First-principles data

Formula  Symmetry  Case  Method  Remark  Result  measured
Sr2HfSnO6  C2/m, No. 12  under 8 GPa  DFT (PBE)  -  volume 13.2 Å³/atom  -
LiCu2Zn  P4/mmm, No. 123  -  SevenNet-l3i5 (machine-learned potential)  -  bulk modulus 86 GPa  -
Ge2Sb2Se2Te3  Cm, No. 8  -  MACE-MPA-0 (machine-learned potential)  -  energy of formation -0.13 eV/atom  -
In5N2As3  C2, No. 5  -  DFT (PBEsol)  -  shortest distance from As to its first shell of neighbours 2.606 Å; longest distance from As to its first shell of neighbours 2.644 Å  -
InNbS4  R-3m, No. 166  under 5 GPa  DFT (PBEsol)  -  lattice constant a 4.252 Å; lattice constant c 21.53 Å; density 4.965 g/cm³; mean distance to the nearest neighbour 2.512 Å; shortest distance from In to its first shell of neighbours 2.701 Å; longest distance from In to its first shell of neighbours 2.701 Å  -
Hf2SnS3Se3  -  2D sheet, both in-plane lattice constants changed by -3%  DFT (PBE)  -  hole mass (harmonic mean over directions) 0.214 m_e; energy relative to the unstrained cell 20.04 meV/atom; mean in-plane stress, positive in tension -2.797 N/m  -
Al2SeS  P-6m2, No. 187  -  PET-OMat-S+D3(BJ) (machine-learned potential)  -  shear modulus (Hill average) 19.03 GPa; Young's modulus (Hill average) 47.67 GPa; elastic constant C11 97.97 GPa; elastic constant C12 29.49 GPa; elastic constant C13 11.03 GPa; elastic constant C33 34.34 GPa  -
Y2HfGeO7  Cm  +1.6% uniaxial strain along [010], other dimensions held  DFT (PBEsol)  -  static permittivity 10.2  -
Li6CoCl8  Fm-3m, No. 225  -  DFT (PBE)  -  volume 18.1 Å³/atom  volume 17.99 Å³/atom (diffraction)
CaCNAs  R3m  -  DFT (PBEsol)  -  energy of formation -0.26 eV/atom  -
Al4TeSeS2  Fmm2, No. 42  -  DFT (PBE)  -  volume 24.9 Å³/atom  -
SnSiGe2  P3m1, No. 156  biaxially strained by +1.6% in the (0001) plane, cell otherwise fixed  DFT (LDA)  -  energy relative to the unstrained cell 6.017 meV/atom; mean in-plane stress, positive in tension 2.335 GPa  -
MoNbN  P3m1  -  DFT (PBEsol)  -  volume 12.7 Å³/atom  -
TiNbCoAl3  Amm2  -  SevenNet-0 (machine-learned potential)  doubtful: it relaxed to a cell whose proportions differ from the given one's by over 8%; without LO-TO splitting  top optical phonon 368 cm-1  -
La3Co2  R-3, No. 148  -  PET-OMat-S (machine-learned potential)  without LO-TO splitting  top optical phonon 136 cm-1  -
ilmenite-type NaNbO3  -  -  DFT (PBE)  -  shear modulus (Hill average) 38.28 GPa; Young's modulus (Hill average) 98.61 GPa; elastic constant C11 192.3 GPa; elastic constant C12 91.62 GPa; elastic constant C13 27.25 GPa  -
HfWN2  P-6m2  -2.4% uniaxial strain along [0001], other dimensions held  DFT (PBE)  -  computed band gap 0.00 eV  -
Y2InN3  Immm, No. 71  -  PET-OMat-S+D3(BJ) (machine-learned potential)  -  shear modulus (Hill average) 94.26 GPa; Young's modulus (Hill average) 236.3 GPa; Poisson's ratio (Hill average) 0.253; longitudinal speed of sound in a polycrystal 6.541 km/s; transverse speed of sound in a polycrystal 3.759 km/s; elastic Debye temperature 517.2 K  -
Mg2SnBr6  -  2D sheet, both in-plane lattice constants changed by +1.6%  DFT (PBE)  -  ionization energy 6.32 eV  -
HfTiO4  P-42_1m, No. 113  +0.5% strain applied along the [100] axis  DFT (PBE)  -  lattice constant c 6.197 Å; density 6.867 g/cm³; mean distance to the nearest neighbour 1.986 Å; shortest distance from O to its first shell of neighbours 1.949 Å; longest distance from O to its first shell of neighbours 2.093 Å; mean transverse strain -0.178 %  unstrained HfTiO4 (Pbcn): density 7.21 g/cm³
ZrGeO4  I-4m2  -  MACE-MPA-0+D3(BJ) (machine-learned potential)  -  lowest optical phonon at the zone centre (negative if imaginary) 136.9 cm⁻¹  -
Ge3Si  P-4m2, No. 115  +1.5% shear deformation between [100] and [001]  PET-OMat-S (machine-learned potential)  -  energy relative to the unstrained cell 1.037 meV/atom; shear stress 0.926 GPa  -
Ge5SiN8  F-43m, No. 216  (001) plane strained biaxially by -2%  HSE06@PBE  -  computed smallest direct gap 3.027 eV  -
SnO  Cmc2_1, No. 36  under 1 GPa  HSE06@PBE  -  computed smallest direct gap 2.186 eV  SnO (P4/nmm) at ambient pressure: smallest direct gap 2.27 eV